{"compound": "cubic lead hafnate", "method": "r²SCAN+SOC", "ν_H": 0.279, "longitudinal acoustic velocity (polycrystalline average) [km s⁻¹]": 5.491, "S-wave velocity of the polycrystalline material [km s⁻¹]": 3.039, "θ_D^el [K]": 419.3}
{"compound": "cubic perovskite barium zirconate", "system": "started as R3m", "lab value": "Poisson's ratio 0.237 (polycrystal, 96% dense, 298 K), Debye temperature 544 K (from elastic constants, ultrasonic pulse echo)", "method": "MACE-MPA-0 (machine-learned potential)", "ν_H": 0.260, "longitudinal acoustic velocity (polycrystalline average) [km s⁻¹]": 6.654, "S-wave velocity of the polycrystalline material [km s⁻¹]": 3.789, "θ_D^el [K]": 503.7}
{"compound": "galena (PbS)", "space_group": "Fm-3m", "lab value": "Poisson's ratio 0.27 (295 K, Voigt-Reuss-Hill average of measured elastic constants), longitudinal speed of sound 3.77 km/s (galena, mean value for mineral), transverse speed of sound 1910 m/s (NaCl type), Debye temperature 227 K (200 K, calorimetric)", "method": "RPBE", "ν_H": 0.251, "longitudinal acoustic velocity (polycrystalline average) [km s⁻¹]": 3.467, "S-wave velocity of the polycrystalline material [km s⁻¹]": 2.000, "θ_D^el [K]": 217.1}
{"compound": "cubic zirconium tantalum carbide (Zr3TaC4)", "space_group": "Pm-3m, no. 221", "method": "PBEsol", "ν_H": 0.208, "longitudinal acoustic velocity (polycrystalline average) [km s⁻¹]": 7.779, "S-wave velocity of the polycrystalline material [km s⁻¹]": 4.725, "θ_D^el [K]": 674.9}
{"compound": "rock-salt ScN", "space_group": "Fm-3m", "system": "on the lattice of HfN", "lab value": "unstrained ScN (Fm-3m): Debye temperature 721 K", "method": "PBEsol", "ν_H": 0.182, "longitudinal acoustic velocity (polycrystalline average) [km s⁻¹]": 9.734, "S-wave velocity of the polycrystalline material [km s⁻¹]": 6.070, "θ_D^el [K]": 885.6}
{"compound": "Al4SbP3", "space_group": "P-43m", "method": "PBE+D3(BJ)", "ν_H": 0.270, "empirically estimated Vickers hardness [GPa]": 6.280, "longitudinal acoustic velocity (polycrystalline average) [km s⁻¹]": 6.609, "S-wave velocity of the polycrystalline material [km s⁻¹]": 3.712, "θ_D^el [K]": 437.7}
{"compound": "zinc-blende boron phosphide", "lab value": "Poisson's ratio 0.19, Vickers hardness 33 GPa (indentation), Debye temperature 985 K", "method": "PBE+D3(BJ)", "ν_H": 0.127, "empirically estimated Vickers hardness [GPa]": 25.55, "longitudinal acoustic velocity (polycrystalline average) [km s⁻¹]": 11.42, "S-wave velocity of the polycrystalline material [km s⁻¹]": 7.467, "θ_D^el [K]": 1081}
{"compound": "antiperovskite ZnCNi3", "method": "LDA", "ν_H": 0.369, "longitudinal acoustic velocity (polycrystalline average) [km s⁻¹]": 6.353, "S-wave velocity of the polycrystalline material [km s⁻¹]": 2.893, "θ_D^el [K]": 450.3}
{"compound": "LiGaF4", "space_group": "P-43m", "method": "PBE", "ν_H": 0.351}
{"compound": "spinel magnesium chromite", "system": "at 5 GPa", "method": "r²SCAN+rVV10", "ν_H": 0.339, "longitudinal acoustic velocity (polycrystalline average) [km s⁻¹]": 8.521, "S-wave velocity of the polycrystalline material [km s⁻¹]": 4.202, "θ_D^el [K]": 649.4}
{"compound": "cubic Ba2BiTaO6", "space_group": "Fm-3m, no. 225", "method": "PBEsol", "ν_H": 0.313, "longitudinal acoustic velocity (polycrystalline average) [km s⁻¹]": 5.228, "S-wave velocity of the polycrystalline material [km s⁻¹]": 2.725, "θ_D^el [K]": 361.5}
{"compound": "antifluorite Mg2Sn", "space_group": "Fm-3m", "lab value": "Debye temperature 340 K (from elastic constants, from measured elastic constants)", "method": "LDA", "ν_H": 0.230, "longitudinal acoustic velocity (polycrystalline average) [km s⁻¹]": 4.836, "S-wave velocity of the polycrystalline material [km s⁻¹]": 2.864, "θ_D^el [K]": 324.5}